Calculations on rhombohedral CdTiCl$_{6}$ (R$\bar{3}$, no. 148) with PBEsol yield a compression modulus of 26 GPa. With MACE-MPA-0 (machine-learned potential), we obtain for rhombohedral Mg$_{2}$LaNi$_{9}$ (R$\bar{3}$m, no. 166) a V/N of 13.7 Å^3/atom. With r²SCAN, we obtain for triclinic ordered MgTe0.25Se0.25S2.5 (P-1) (at p = 1 GPa) a V/N of 20.8 Å^3/atom. Calculations on tetragonal MgAg$_{2}$SnS$_{4}$ (I$\bar{4}$2m, no. 121) with PET-OMAD-S (machine-learned potential) yield a G$_{VRH}$ of 17.56 GPa, an aggregate Young's modulus Y (VRH) of 47.76 GPa, a c$_{11}$ of 69.66 GPa, a c$_{12}$ of 50.21 GPa, a c$_{13}$ of 49.74 GPa and a c$_{33}$ of 72.77 GPa. Calculations on trigonal Ni$_{4}$Cu$_{5}$Sn$_{3}$ (P3m1, no. 156) (-0.5% biaxial strain in the (11-20) plane) with PET-OMat-S (machine-learned potential) yield a strain-induced change in total energy of 0.491 meV per atom and a ⟨σ$_{∥}$⟩ (tension positive) of -1.137 GPa. Calculations on monoclinic Ba$_{2}$BiTaO$_{6}$ (C2/m, no. 12) (+1.5% biaxial strain in the (010) plane) with PBEsol yield a V/N of 15.8 Å^3/atom. With HSE06, we obtain for tetragonal Y$_{2}$CoPdC (P4/mmm, no. 123) (+1% biaxial strain in the (001) plane) a calculated bandgap energy of 0.00 eV. Calculations on Sc2OS2 (P4/nmm) (+1.2% biaxial strain in the (001) plane) with r²SCAN yield a V/N of 17.5 Å^3/atom. Calculations on tetragonal Au$_{4}$Si (I4/m, no. 87) with r2SCAN+SOC yield a V/N of 17.1 Å^3/atom. Calculations on rhombohedral Y$_{3}$TiCo$_{8}$ (R3m, no. 160) with PBEsol yield a ΔE$_{f}$ of -0.20 eV atom⁻¹. Calculations on Li3CrO8 (I-42m) with RS-DDH yield a net magnetic moment μ of 0.08 Bohr magnetons per atom. Calculations on orthorhombic Na$_{2}$H$_{11}$PO$_{8}$ (Pmn2$_{1}$, no. 31) (+3% uniaxial strain along [100], other dimensions held) with HSE06+D3(BJ) yield a calculated minimum direct band gap of 7.071 eV. Calculations on tetragonal FeNi$_{9}$Pd$_{2}$ (P4/mmm, no. 123) with PET-OMat-S (machine-learned potential) yield a ΔE$_{f}$ of -0.01 eV atom⁻¹. With r²SCAN, we obtain for CdSe (P3121) (remark: doubtful) a V/N of 25.5 Å^3/atom. Measurements on CdSe (P63mc) find a volume of 28.05 Å³/atom (diffraction). With HSE06, we obtain for tetragonal YIr$_{2}$P$_{2}$ (P4/nmm, no. 129) a calculated bandgap energy of 0.00 eV. With GAM, we obtain for W9Cu (Cmmm) a V/N of 15.6 Å^3/atom.